Simulation summary

crystal; symmetry; system; theory; remark; result; experiment
Ta7Ru; No. 139; -; r2SCAN-L; -; electronic density of states near the Fermi level (within about 0.2 eV) 0.886 states/eV per atom; -
Si2C3; No. 12; -; LDA; -; effective mass of electrons 0.57 mₑ; -
PdIrSi2; No. 99; -; HSE06; -; "electronic density of states near the Fermi level (within about 0.2 eV) 0.240 states/eV per atom; mean Fermi velocity ⟨vF⟩ 7.428 10⁵ m/s"; -
ZrHfSe2Te2; P2/m; -; LDA; -; cell volume per atom 25.7 Å3/atom; -
Co3NiCu2; No. 99; -; PBEsol+SOC; -; "electronic density of states near the Fermi level (within about 0.2 eV) 1.025 states/eV per atom; largest atomic spin magnetic moment 1.659 Bohr magnetons; largest single-atom μ_orb (magnitude) 0.087 Bohr magnetons"; -
Zr4NiGaN2; No. 187; -; PBEsol; -; cell volume per atom 15.1 Å3/atom; -
NaBiSn2O6; No. 123; -; r2SCAN; -; cell volume per atom 13.1 Å3/atom; -
MgCd2Sc6In3; No. 12; -; PBEsol; -; "electronic density of states near the Fermi level (within about 0.4 eV) 0.793 states/eV per atom; shear modulus (VRH average) 34.13 GPa; Hill-averaged Young's modulus 88.48 GPa; polycrystalline Poisson's ratio ν (Hill average) 0.296; vL (polycrystal) 4.609 km/s; aggregate shear-wave velocity VS 2.479 km/s"; -
C5H14ClN3; P21/c; -; HSE06+D3; -; cell volume per atom 8.6 Å3/atom; volume 8.91 Å³/atom (120 K, diffraction)
FrCrSe2; No. 166; -; r2SCAN; -; net magnetic moment μ 0.75 μ_B/atom; -
AgC2N3; No. 62; at 2 GPa; r2SCAN; -; "largest C–ligand distance in the first coordination shell 1.286 Å; volumetric strain -9.023 %"; -
H3CdSI3; No. 1; -; LDA; doubtful; mh* (harmonic average over directions) 0.959 mₑ; -
Na2SeO4; No. 63; +1.5% uniaxial strain along [010]; LDA; -; effective mass of electrons 0.52 mₑ; -
CaSnC2O6; No. 148; -; LDA; without LO-TO splitting; highest Γ-point phonon frequency 1450 cm^-1; -
CoPtPdNi5; No. 123; +1% uniaxial strain along [110]; MS0; -; "electronic density of states near the Fermi level (within about 0.2 eV) 0.901 states/eV per atom; spin polarisation near the Fermi level -61.89 %; largest atomic spin magnetic moment 2.018 Bohr magnetons"; -
SbBSe; No. 166; -; LDA; -; electronic density of states near the Fermi level (within about 0.2 eV) 0.142 states/eV per atom; -